Formula & Space group & System & lab value & Theory & Remark & Result \\
\hline
IrCo2Ni & Pmm2 & - & - & PET-OMat-S (machine-learned potential) & - & incompressibility 197 GPa \\
Hf2Zr2TiO10 & R-3m & - & - & MACE-MPA-0 (machine-learned potential) & - & ΔEf -3.42 eV per atom \\
YLuO3 & P-3m1 & +1% biaxial strain in the (0001) plane, other dimensions held & - & PET-MAD-S 1.6 (machine-learned potential) & - & strain energy per atom 3.255 meV per atom; average in-plane stress (tensile positive) 3.883 GPa \\
Y3Ti2AlO9 & P-3m1 & - & - & DFT-PBE & - & ΔEf -3.03 eV per atom \\
LaNi2Si3 & P6/mmm & - & - & DFT-PBEsol & - & average DOS within approximately ±0.2 eV of the Fermi level 0.471 states/eV per atom \\
CaPbZr2O6 & Pmm2 & 2.5 GPa & - & SevenNet-0 (machine-learned potential) & - & volume per atom 14.7 Å³ per atom \\
alpha-HMnO2 & - & initial structure: Pnma & - & PBE+U & not the ground state & computed band gap 0.96 eV \\
Pb2Cd2SnTe5 & R3m & -1.5% (0001) biaxial strain & - & DFT-PBEsol & - & volume per atom 29.8 Å³ per atom \\
GaB3P4 & P-43m & - & - & SCAN & - & ΔEf -0.27 eV per atom \\
W2S3Te & Pmn21 & - & - & HSE06@PBE & - & computed band gap 0.84 eV \\
InAlNSb & Pmm2 & - & - & DFT-PBEsol & - & mass density 5.641 g/cm^3; mean nearest-neighbour distance 2.184 Å; unit-cell parameter a 3.263 Å; lattice parameter b 4.277 Å; unit-cell parameter c 5.855 Å; mean N-site bond distance (CN = 4) 2.089 Å \\
MgCd2S2Se & P3m1 & -1.6% (11-20) biaxial strain & - & DFT-PBEsol & without LO-TO splitting & maximum zone-center phonon frequency (no LO-TO splitting) 351 cm^-1 \\
TiTaRuCu & F-43m & 4 GPa & - & MACE-MPA-0 (machine-learned potential) & without LO-TO splitting & maximum zone-center phonon frequency (no LO-TO splitting) 224 cm^-1 \\
AuTa & P4/mmm & in the unit cell of AuCu & - & EAM (force field) & without LO-TO splitting & maximum zone-center phonon frequency (no LO-TO splitting) 223 cm^-1 \\
MoRe6Co & P-6m2 & +3% biaxial strain parallel to (11-20), zero out-of-plane strain & - & MACE-MPA-0 (machine-learned potential) & - & strain energy per atom 52.35 meV per atom; average in-plane stress (tensile positive) 17.48 GPa \\
Pt4GeSi & C2/m & - & - & MACE-MPA-0 (machine-learned potential) & doubtful & Voigt–Reuss–Hill shear modulus 32.99 GPa; VRH Young's modulus 93.38 GPa; Poisson's ratio (Hill) 0.415; longitudinal wave velocity of the polycrystalline aggregate 3.887 km s⁻¹; isotropic aggregate VS 1.480 km s⁻¹; Debye characteristic temperature from elastic data 197.6 K \\
WMoTe4 & P-6m2 & -1.5% (0001) biaxial strain & - & rev-vdW-DF2 & - & unit-cell parameter a 3.482 Å; unit-cell parameter c 14.20 Å; mass density 8.803 g/cm^3; mean nearest-neighbour distance 2.725 Å; shortest Mo–neighbor distance in the first coordination shell 2.722 Å; maximum first-shell Mo–neighbour separation r_max 2.722 Å \\
HfNb2Mo3N6 & P3m1 & - & - & PET-OMAD-S (machine-learned potential) & - & ΔEf -0.93 eV per atom \\
ScAlN2 & C2/m & +1% biaxial strain in the (001) plane & - & DFT-PBEsol & - & frequency of the lowest Γ-point optical mode (negative values denote imaginary frequencies) 196.0 cm^-1; mean electronic dielectric constant ε∞ 8.172; long-wavelength refractive index n∞ averaged over polarisation directions 2.859 \\
MnP-type nickel monosilicide & - & +0.5% uniaxial strain parallel to [010] & - & AM05 & - & average DOS within approximately ±0.2 eV of the Fermi level 0.237 states/eV per atom; strain energy per atom 0.136 meV per atom; axial stress under uniaxial loading (tensile positive) 0.450 GPa \\
dichromium pentafluoride (Cr2F5) & C2/c & -1.5% uniaxial strain parallel to [010] & unstrained Cr2F5 (C2/c): volume = 12.87 Å³/atom (diffraction) & DFT-PBE & - & volume per atom 13.2 Å³ per atom \\
In5GaSe6 & - & 2D slab, strained +4.8% along both in-plane axes & - & DFT (LDA) & - & E_vac − E_VBM 5.87 eV \\
GeSi3 & P-6m2 & - & - & GFN1-xTB (tight binding) & - & volume per atom 22.6 Å³ per atom \\
Ge3Si3N8 & C2 & +3.6% uniaxial strain parallel to [100] & - & DFT-PBE & - & unit-cell parameter a 9.770 Å; lattice parameter b 6.561 Å; unit-cell parameter c 6.745 Å; mass density 4.530 g/cm^3; mean nearest-neighbour distance 1.781 Å; shortest Ge–neighbor distance in the first coordination shell 1.851 Å \\
SnSi5Ge6 & P3m1 & - & - & SevenNet-l3i5 (machine-learned potential) & without LO-TO splitting & maximum zone-center phonon frequency (no LO-TO splitting) 415 cm^-1 \\
RuAg2Co3 & P3m1 & - & - & DFT-PBE & - & computed band gap 0.00 eV \\
Zn5SSe2Te2 & R3m & uniaxial [11-20] strain of +2.4%, laterally clamped & - & DFT-PBE & - & strain energy per atom 3.564 meV per atom; axial stress under uniaxial loading (tensile positive) 2.004 GPa \\
RbCd2AsSe & I-4m2 & - & - & DFT (LDA) & - & ΔEf -0.38 eV per atom \\
Nb3RuN4 & P3m1 & +1.5% biaxial strain parallel to (0001), zero out-of-plane strain & - & DFT-PBEsol & - & average DOS within approximately ±0.2 eV of the Fermi level 0.454 states/eV per atom; strain energy per atom 9.526 meV per atom; average in-plane stress (tensile positive) 9.583 GPa \\
HfSn3O8 & C222 & - & - & DFT-r2SCAN & without LO-TO splitting & maximum zone-center phonon frequency (no LO-TO splitting) 781 cm^-1 \\
ZrPt3S4Se4 & P2/m & - & - & rVV10 & - & mean Zr-site bond distance (CN = 6) 2.706 Å \\
MgHgW2O8 & P2 & - & - & DFT-PBE & doubtful & directional harmonic mean hole mass ⟨1/mh*⟩⁻¹ 2.353 mₑ \\